Calculated properties

Crystal & Symmetry & System & Theory & Remark & Result & expt. \\
\hline
AlN6Nb4V & P3m1 & - & MACE-MPA-0 (machine-learned potential) & - & Voigt–Reuss–Hill shear modulus 96.17 GPa; isotropic Young's modulus in the Voigt–Reuss–Hill (VRH) scheme 258.7 GPa; elastic tensor component C11 394.7 GPa; elastic tensor component C12 200.6 GPa; elastic tensor component C13 237.2 GPa; elastic tensor component C33 361.8 GPa & - \\
O4SiZr & F-43m & - & SevenNet-0 (machine-learned potential) & - & Voigt–Reuss–Hill shear modulus 19.31 GPa; isotropic Young's modulus in the Voigt–Reuss–Hill (VRH) scheme 54.65 GPa; elastic tensor component C11 125.3 GPa; elastic tensor component C12 98.45 GPa; elastic tensor component C44 24.60 GPa; Poisson's ratio from the Hill-averaged bulk and shear moduli 0.415 & O4SiZr (zircon, I41/amd): shear modulus = 109 GPa (single crystal, 298 K, isotropic average, nonmetamict), Young's modulus = 210 GPa (ceramic, sintered, 5-15% porosity), Poisson's ratio = 0.25 (298 K) \\
BiSbSe2Te & R3m & - & HSE & - & calculated Eg 0.69 eV & BiSbSe2Te (alloy, R-3m): band gap = 0.26 eV (5 K, onset of infrared transmittance) \\
B5N6Sc & P-62m & - & revTPSS & doubtful & hole eff. mass (directional harmonic avg.) 2.391 mₑ & - \\
ordered RbTa0.5Nb0.5O3 & P4/mmm & - & r²SCAN & without LO-TO splitting & highest optical phonon frequency at Γ 767 cm⁻¹ & - \\
NbO4Ti & Cmmm & sheared by +4.5% between the [001] and [010] axes & LDA & - & mean density of states in a window of roughly ±0.2 eV centred on EF 0.562 states/eV per atom & - \\
cubic ScPb2TaO6 & Fm-3m & - & GGA-PBE & doubtful: it includes the strain energy of another functional's geometry & ΔE relative to P4/mmm -24.10 meV atom⁻¹ & - \\
ordered Zr0.75Hf0.25O2 & Pmm2 & uniaxial strain ∥ [100]: -1.5% & GGA-PBEsol & - & average volume per atom 11.0 Å3/atom & - \\
rutile TiO2 & P42/mnm & +2% uniaxial strain along [001], other dimensions held & GGA-PBE & - & lowest q = 0 optical phonon frequency ν_opt (minus sign if imaginary) -159.8 cm⁻¹; orientationally averaged electronic relative permittivity εr,∞ 8.089; zero-frequency electronic refractive index (directional average) 2.844 & unstrained TiO2 (rutile, P42/mnm): electronic permittivity = 7.37 (weighted mean over directions), refractive index = 2.58 (single crystal, at 633 nm) \\
O3SnSr & R-3 & - & GGA-PBE & - & electron effective mass m* 0.35 mₑ & - \\
ScOs2 & P63/mmc & +1.5% uniaxial strain along [1-100] & GGA-PBE & doubtful: the k-mesh, or the interpolation on it, may be too coarse & strain-induced change in total energy 2.223 meV atom⁻¹; σ_uniaxial (tensile > 0) 2.489 GPa & - \\
Sr3NAs & Pnma & - & PET-OMat-S (machine-learned potential) & - & average volume per atom 26.9 Å3/atom & - \\
ordered GaP0.5Sb0.5 & P3m1 & (0001) plane strained biaxially by +2% & SevenNet-0 (machine-learned potential) & - & strain-induced change in total energy 4.860 meV atom⁻¹; mean in-plane normal stress in the tension-positive convention 1.497 GPa & - \\
Au8S & F-43m & under 4 GPa & vdW-DF2 & - & calculated Eg 0.00 eV & - \\
ordered Si0.5Ge0.125Sn0.375 & P2 & uniaxial strain ∥ [010]: +2% & TPSS & - & calculated Eg 0.00 eV & - \\
CoLi7Mn4O12 & C2 & - & r²SCAN & not the ground state & net magnetization 0.58 μB/atom & - \\